1. Co4HfTiSi4 (cobalt hafnium titanium silicide) (space group No. 65): MACE-MPA-0 (machine-learned potential) volume 13.3 Å³ per atom
2. potassium niobium oxide (space group No. 148): r2SCAN+D3(BJ) volume 15.0 Å³ per atom [expt.: KNbO3 (P4mm): volume 12.98 Å³/atom (diffraction)]